Calculated properties

Formula; Space group; Functional; Result; experimental value
trigonal Ga1 In5 N6; P31m; DFT-PBEsol; "theoretical density 6.838 g/cm^3; avg. NN distance r_NN 2.067 angstrom; cell length a 6.025 angstrom; cell length c 5.623 angstrom; In–neighbour distance averaged over the 4 closest atoms 2.158 angstrom; Ga–neighbour distance averaged over the 4 closest atoms 1.965 angstrom"; -
monoclinic ordered In0.625Al0.25Ga0.125Te; C2; DFT (r2SCAN); "theoretical density 5.538 g/cm^3; avg. NN distance r_NN 2.773 angstrom; cell length a 12.09 angstrom; b 7.032 angstrom; cell length c 12.12 angstrom; ∠(a, c) of the conventional cell 90.01 °"; -
BaCa3F4Cl4; I4mm; DFT-PBE; "theoretical density 3.364 g/cm^3; avg. NN distance r_NN 2.612 angstrom; cell length a 5.753 angstrom; cell length c 14.18 angstrom; Ca–neighbour distance averaged over the 4 closest atoms 2.384 angstrom; Ba–neighbour distance averaged over the 4 closest atoms 2.657 angstrom"; -
rhombohedral ordered Sn0.125Ge0.375Si0.5C; R3m; DFT-PBEsol; "theoretical density 4.854 g/cm^3; avg. NN distance r_NN 1.917 angstrom; cell length a 6.410 angstrom; cell length c 15.72 angstrom; Sn–neighbour distance averaged over the 4 closest atoms 2.081 angstrom; Ge–neighbour distance averaged over the 4 closest atoms 1.978 angstrom"; -
CuSe2; Pnnm; DFT-PBE; "theoretical density 6.121 g/cm^3; avg. NN distance r_NN 2.440 angstrom; cell length a 5.051 angstrom; b 6.252 angstrom; cell length c 3.806 angstrom; mean nearest-neighbour (NN) separation for selenium 2.374 angstrom"; a = 5.025, b = 6.194, c = 3.745 Å (diffraction, on the paper's own axes)
triclinic Ge1 O7 Sc1 Si1 Y1; P1; DFT-PBE; "theoretical density 4.030 g/cm^3; avg. NN distance r_NN 1.781 angstrom; cell length a 4.840 angstrom; b 5.555 angstrom; cell length c 5.616 angstrom; Y–neighbour distance averaged over the 6 closest atoms 2.300 angstrom"; -
monoclinic ordered Si0.5Sn0.25Ge0.25; Cm; DFT-PBEsol; "theoretical density 4.302 g/cm^3; avg. NN distance r_NN 2.444 angstrom; cell length a 7.030 angstrom; b 12.18 angstrom; cell length c 6.696 angstrom; ∠(a, c) of the conventional cell 90.01 °"; -
ZrTiSn3Se10; Cm; r2SCAN+D3(BJ); "theoretical density 5.583 g/cm^3; avg. NN distance r_NN 2.655 angstrom; cell length a 14.10 angstrom; b 3.763 angstrom; cell length c 14.44 angstrom; ∠(a, c) of the conventional cell 94.03 °"; -
tetragonal ordered InAs0.5P0.5; P-4m2; DFT-PBE; "theoretical density 4.969 g/cm^3; avg. NN distance r_NN 2.616 angstrom; P–neighbour distance averaged over the 4 closest atoms 2.601 angstrom; As–neighbour distance averaged over the 4 closest atoms 2.661 angstrom"; -
cubic ordered Al0.75In0.25P; P-43m; DFT-PBE; "theoretical density 3.003 g/cm^3; avg. NN distance r_NN 2.414 angstrom; cell length a 5.612 angstrom; Al–neighbour distance averaged over the 4 closest atoms 2.396 angstrom; In–neighbour distance averaged over the 4 closest atoms 2.540 angstrom"; -
rhombohedral C2 P1 Ta3; R32; DFT-PBEsol; "theoretical density 12.89 g/cm^3; avg. NN distance r_NN 2.312 angstrom; cell length a 5.442 angstrom; cell length c 9.010 angstrom; P–neighbour distance averaged over the 6 closest atoms 2.396 angstrom; C–neighbour distance averaged over the 6 closest atoms 2.337 angstrom"; -
rhombohedral ordered Sn0.75Ge0.25Te0.75Se0.25; R3m; DFT-PBEsol; "theoretical density 6.384 g/cm^3; avg. NN distance r_NN 2.887 angstrom; cell length a 8.660 angstrom; cell length c 10.70 angstrom; Te–neighbour distance averaged over the 6 closest atoms 3.077 angstrom; Se–neighbour distance averaged over the 6 closest atoms 3.072 angstrom"; -
CoNi2Ge6; Immm; DFT-PBE; "theoretical density 7.232 g/cm^3; avg. NN distance r_NN 2.467 angstrom; cell length a 4.050 angstrom; b 5.721 angstrom; cell length c 12.13 angstrom; Ge–neighbour distance averaged over the 4 closest atoms 2.478 angstrom"; -
rhombohedral As2 K4 Zn1; R-3m; DFT-PBE; "theoretical density 2.350 g/cm^3; avg. NN distance r_NN 2.940 angstrom; cell length a 5.789 angstrom; cell length c 27.14 angstrom; mean nearest-neighbour (NN) separation for arsenic 2.320 angstrom"; a = 5.753, c = 26.866 Å (293 K, diffraction)
trigonal Al2 Be1 Ni3; P-3m1; DFT-PBE; "theoretical density 5.922 g/cm^3; avg. NN distance r_NN 2.400 angstrom; cell length a 3.977 angstrom; cell length c 4.893 angstrom; Be–neighbour distance averaged over the 8 closest atoms 2.432 angstrom; Al–neighbour distance averaged over the 8 closest atoms 2.443 angstrom"; -
tetragonal Br1 Cl1 F2 Rb4; P4/m; DFT-PBE; "theoretical density 3.350 g/cm^3; avg. NN distance r_NN 2.945 angstrom; cell length a 7.949 angstrom; cell length c 3.884 angstrom; Br–neighbour distance averaged over the 14 closest atoms 3.731 angstrom; Cl–neighbour distance averaged over the 14 closest atoms 3.677 angstrom"; -
cubic ordered Na0.25Li0.75Cl; Pm-3m; DFT (r2SCAN); "theoretical density 2.130 g/cm^3; avg. NN distance r_NN 2.625 angstrom; cell length a 5.250 angstrom; Na–neighbour distance averaged over the 6 closest atoms 2.625 angstrom; Li–neighbour distance averaged over the 6 closest atoms 2.625 angstrom"; -
rhombohedral ordered MgHf0.5Zr0.5O3; R3; DFT-PBE; "theoretical density 5.843 g/cm^3; avg. NN distance r_NN 2.048 angstrom; cell length a 5.352 angstrom; cell length c 14.24 angstrom; Hf–neighbour distance averaged over the 6 closest atoms 2.104 angstrom; Zr–neighbour distance averaged over the 6 closest atoms 2.130 angstrom"; -
rhombohedral Ga1 O3 V1; R32; DFT-PBEsol; "theoretical density 5.704 g/cm^3; avg. NN distance r_NN 1.948 angstrom; cell length a 5.033 angstrom; cell length c 13.43 angstrom; Ga–neighbour distance averaged over the 6 closest atoms 2.009 angstrom"; -
monoclinic Br2 Cl2 Ti1; P2; PBE+D3(BJ); "theoretical density 3.399 g/cm^3; avg. NN distance r_NN 2.338 angstrom; cell length a 6.075 angstrom; b 7.445 angstrom; cell length c 6.238 angstrom; ∠(a, c) of the conventional cell 105.3 °"; -
Na2TaNbO6; R3; DFT-PBEsol; "theoretical density 5.805 g/cm^3; avg. NN distance r_NN 2.021 angstrom; cell length a 5.494 angstrom; cell length c 13.65 angstrom; Na–neighbour distance averaged over the 6 closest atoms 2.509 angstrom"; -
monoclinic ordered Sn0.5Si0.5O2; P2_1; DFT-PBE; "theoretical density 3.529 g/cm^3; avg. NN distance r_NN 1.744 angstrom; cell length a 5.288 angstrom; cell length c 7.744 angstrom; ∠(a, c) of the conventional cell 90.07 °; Sn–neighbour distance averaged over the 4 closest atoms 1.978 angstrom"; -
ScInGa2Al2N6; Cm; DFT (r2SCAN); "theoretical density 4.947 g/cm^3; avg. NN distance r_NN 1.945 angstrom; cell length a 11.93 angstrom; b 3.271 angstrom; cell length c 7.771 angstrom; ∠(a, c) of the conventional cell 104.6 °"; -
orthorhombic Co1 Pd3 Si8; Pmmm; DFT (r2SCAN); "theoretical density 5.590 g/cm^3; avg. NN distance r_NN 2.378 angstrom; cell length a 3.898 angstrom; b 5.805 angstrom; cell length c 7.915 angstrom; Pd–neighbour distance averaged over the 8 closest atoms 2.485 angstrom"; -